Calculated properties

HfNb2Se6 (P-31m, No. 162) by rVV10 => ΔEf -0.91 eV per atom
hexagonal CdSe, at 2 gigapascals by DFT (PBEsol) => second-order elastic constant C33 90.78 GPa, second-order elastic constant C44 11.34 GPa, Poisson's ratio (Voigt–Reuss–Hill average) 0.400, isotropic aggregate VP 3.679 km s⁻¹, isotropic aggregate VS 1.503 km s⁻¹, elastic Debye temperature θD 168.3 K; vs measured: CdSe (P63mc) at ambient pressure: C44 13.15 GPa (single crystal, 298 K), Poisson's ratio 0.38 (polycrystal, 295 K, from pulse-echo speeds of sound), longitudinal speed of sound 3.86 km/s (300 K), transverse speed of sound 1.54 km/s (single crystal, 300 K, piezoelectrically active shear mode), Debye temperature 181 K; CdSe (hexagonal, P63mc) at ambient pressure: C33 83.6 GPa
Mg2HfGeSe6 (R3, No. 146) by r2SCAN meta-GGA => mean atomic volume 23.5 Å³ per atom
Mn2CoAl (P4mm) by DFT (PBEsol) (remark: doubtful) => net magnetization 0.53 μB per atom; vs measured: Mn2CoAl (inverse Heusler, F-43m): saturation moment per atom 0.5 μB
MgTe (Fm-3m, No. 225), (111)-plane biaxial strain: +3% by M06-SX => computed band gap 0.97 eV; vs measured: unstrained MgTe (phase not stated): band gap 3.49 eV
Pd2AuSn2 (P-3m1, No. 164) by WC => mean density of states in a window of roughly ±0.2 eV centred on EF 0.283 states/eV per atom
In2NSb (Pmc2_1, No. 26) by HSE06 hybrid DFT => computed band gap 0.00 eV
ZrRhNiIn (F-43m) by HSE06 hybrid DFT => wavenumber of the lowest-lying optical phonon at the Brillouin zone centre (negative if imaginary) 102.2 cm^-1
Na2In2SeTe3 (C2, No. 5) by r2SCAN meta-GGA => wavenumber of the lowest-lying optical phonon at the Brillouin zone centre (negative if imaginary) 36.76 cm^-1, orientationally averaged electronic relative permittivity εr,∞ 5.497, directionally averaged long-wavelength refractive index 2.345
In2Ga2As3Sb (P3m1, No. 156), uniaxially strained by -1.6% along [1-100] by DFT (PBEsol) => wavenumber of the lowest-lying optical phonon at the Brillouin zone centre (negative if imaginary) 26.83 cm^-1
Y3PdAg2 (C2/m, No. 12) by MACE-MPA-0 (machine-learned potential) => mean atomic volume 23.5 Å³ per atom
InAl3As2Sb2 (R3m, No. 160), at 3 gigapascals by revTPSS => computed band gap 0.76 eV
GaSF (R3m, No. 160), at 4 gigapascals by r2SCAN meta-GGA => computed minimum direct band gap 4.167 eV
Ag2Cu3 (R-3m) by DFT (PBEsol) => bulk elastic modulus 125 GPa
Ti2MoGeSi5 (C2, No. 5) by r²SCAN+SOC => ΔEf -0.46 eV per atom
NbIrCuAl (F-43m) by PBEsol+DMFT => largest lasting magnetic moment of any d shell in the paramagnetic regime 0.004 Bohr magnetons, maximum short-time (τ = 0) d-shell moment 1.706 Bohr magnetons, mass enhancement m*/m 1.066
Ti5MoAl2C4 (P3m1) by r2SCAN meta-GGA => mean atomic volume 12.5 Å³ per atom
Na4InI5 (Immm, No. 71) by PET-MAD-S 1.6 (machine-learned potential) => ΔEf -1.39 eV per atom
CsRbLi2Te2 (P4mm, No. 99) by DFT (PBEsol) => second-order elastic constant C13 12.05 GPa, second-order elastic constant C33 25.96 GPa, second-order elastic constant C44 7.20 GPa, Poisson's ratio (Voigt–Reuss–Hill average) 0.264, isotropic aggregate VP 2.761 km s⁻¹, isotropic aggregate VS 1.564 km s⁻¹
Sr2InTaO6 (Fm-3m, No. 225), using the Sr2FeTaO6 cell parameters by r2SCAN meta-GGA (remark: without LO-TO splitting) => highest phonon wavenumber at q = 0 (without LO–TO splitting) 984 cm^-1
Ti4ZnInN2 (P-6m2, No. 187), uniaxially strained by -1% along [1-100] by r2SCAN meta-GGA => avg. transverse strain εT 0.212 %
Ca2CuB (R3m, No. 160) by r2SCAN meta-GGA => mean atomic volume 23.1 Å³ per atom
BNbO4 (F-43m, No. 216) by BLYP => computed band gap 4.28 eV
Sc2MnFeAu8 (I4/mmm, No. 139) by r2SCAN meta-GGA => mean density of states in a window of roughly ±0.4 eV centred on EF 0.396 states/eV per atom, spin polarisation in the vicinity of the Fermi level -13.93 %, maximum site-projected spin moment 4.347 Bohr magnetons